Simulation summary

ThTe2I2 in C2/m, two-dimensional (2D) nanosheet, 1 layer / HSE06 / calculated band gap: 2.25 eV
RhGe (rhodium germanide) in Pnma, (100) slab, 5.7 Å film / PBE / work function: 4.76 eV
(100) NbMo2 surface in Fmmm, 6.4 Å film / r²SCAN / calculated band gap: 0.00 eV
epsilon-GaTe in P-6m2, sheet, 2 layers / PBE+D3(BJ) (remark: doubtful) / ionization energy: 4.83 eV; vs measured: GaTe (C2/m): ionisation energy 4.95 eV
HfZr2TiO8 in Pm / PBEsol / lattice constant a: 5.335 Å / lattice constant b: 3.408 Å / lattice constant c: 7.579 Å
(11-20) SnSiGe2 surface in P3m1, 8.2 Å film, hydrogen-capped / PBE / ionization energy: 4.76 eV
(110) rock-salt lutetium monoselenide surface, 8.0 Å film / PBE / surface energy: 0.81 J/m2
Si6Sn5Ge in P31m / GFN1-xTB (tight binding) / bulk modulus: 72 GPa
altaite (lead(II) telluride) / PBE0@PBE / calculated smallest direct gap: 1.587 eV; vs measured: smallest direct gap 0.32 eV (rocksalt, 300 K)
manganese aluminum boride MAB phase / PBEsol / calculated band gap: 0.00 eV; vs measured: band gap 0 eV (metallic, no gap)
β-gallium(II) selenide in P6_3/mmc, two-dimensional (2D) nanosheet, 2 layers / PBE+D3(BJ) / mean distance to the nearest neighbour: 2.468 Å / height between the outermost atoms: 12.83 Å / mean spacing of the layers: 8.003 Å
TaPbS2 in P6_3/mmc, Ga replacing Pb, 25% Ga / r²SCAN / lattice constant a: 3.346 Å / lattice constant c: 17.70 Å / mean distance from the doped site to its 2 nearest neighbours: 2.740 Å / change in volume per atom: -2.312 %
YAlO3 in R-3c / HSEsol / calculated band gap: 6.68 eV
GaAlN2 in R3m, (11-20) surface, 6.3 Å film / PBE / calculated band gap: 1.93 eV
Al4GeO8 in C2/m, (001) surface, 22.8 Å film / r²SCAN / surface energy: 1.74 J/m2
TiMoGeSi3 in C2, (100) surface, 6.2 Å film / PBEsol / surface energy: 2.03 J/m2
(11-20) HfAuGa surface in P-6m2, 8.9 Å film / PBE / density of states within about 0.4 eV of the Fermi level: 0.765 states/eV per atom
zinc-blende aluminum antimonide, neutral vacant Al site, 32-atom cell / PBE (remark: doubtful: the moment doesn't fit the electron count, so bands are partly filled on this k-mesh) / calculated widest gap near the Fermi level: 0.888 eV / calculated gap between filled and empty levels: 0.000 eV; vs measured: undoped AlSb (zincblende, F-43m): band gap 1.6 eV (0 K)
FeNi2Br6 in C2/m, two-dimensional (2D) nanosheet, 2 layers / rev-vdW-DF2 / mean distance to the nearest neighbour: 2.545 Å / height between the outermost atoms: 9.135 Å / mean spacing of the layers: 6.149 Å
TaS2, sheet / LDA / work function: 5.26 eV
InScO3 in C2/m, (100) surface, 23.0 Å film / PBEsol / calculated smallest direct gap: 2.204 eV
W2B (ditungsten boride) in I4/mcm / PBEsol / density of states within about 0.4 eV of the Fermi level: 0.540 states/eV per atom
PbSiAsSb in R3m, sheet, 2 layers / rev-vdW-DF2 (remark: doubtful) / work function: 4.94 eV
(11-20) CsRbH2 surface in R-3m, 6.6 Å film / HSE06@PBE / calculated smallest direct gap: 2.867 eV
InAlS3 in R32, Sn replacing In, 1 in 6 / HSE06 / calculated widest gap near the Fermi level: 1.259 eV / calculated gap between filled and empty levels: 0.000 eV
InScTe3 in Cm / PBE+D3(BJ) / formation energy: -0.69 eV/atom
LaZn3PbSi in P6_3/mmc / PBEsol+D3(BJ) (remark: doubtful: it includes the strain energy of another functional's geometry) / formation energy: -0.03 eV/atom
TiVC2 in R-3m, neutral C interstitial, 28-atom cell / r²SCAN / density of states within about 0.4 eV of the Fermi level: 0.342 states/eV per atom
Hf4TiSnSi2O16 in P-4m2 / PBE / hole mass (harmonic mean over directions): 3.900 m_e / energy of mixing from Hf2SnSiO8 and Hf2TiSiO8 in the I-4m2 structure: 2.700 meV/atom
ZrTiGeSi3 in C2, (100) surface, 6.6 Å film / r²SCAN / surface energy: 1.64 J/m2
C40 VSi2 in P6422, (0001) surface, 6.3 Å film / r²SCAN / net magnetic moment: 0.36 μB/atom
Mo5WRe2 in P-4m2 / rSCAN / density of states within about 0.4 eV of the Fermi level: 0.745 states/eV per atom